{"compound": "hexagonal LaCrGe3", "space_group": "#194", "system": "-1.5% biaxial strain in the (11-20) plane", "method": "r2SCAN", "density of states within about 0.2 eV of the Fermi level [states/eV per atom]": 0.394, "spin polarisation near the Fermi level [%]": 11.04, "largest spin moment on one atom [μB]": 2.210, "measured": "unstrained LaCrGe3 (hexagonal BaNiO3-type, P63/mmc): ordered moment = 1.22 μB (for Cr, neutron diffraction)"}
{"compound": "MnCoSe", "space_group": "F-43m", "system": "on the lattice of MnCoTe", "method": "PBEsol", "density of states within about 0.2 eV of the Fermi level [states/eV per atom]": 0.721, "mean Fermi velocity [10⁵ m/s]": 2.385, "spin polarisation near the Fermi level [%]": 95.27, "largest spin moment on one atom [μB]": 3.596}
{"compound": "alpha-Ti", "space_group": "P63/mmc", "system": "+1.5% uniaxial strain along [1-100]", "method": "PBE", "density of states within about 0.2 eV of the Fermi level [states/eV per atom]": 1.104, "energy relative to the unstrained cell [meV/atom]": 1.451, "uniaxial stress, positive in tension [GPa]": 1.732}
{"compound": "orthorhombic NiAsTe", "space_group": "#71", "method": "vdW-DF-C09", "density of states within about 0.2 eV of the Fermi level [states/eV per atom]": 0.625}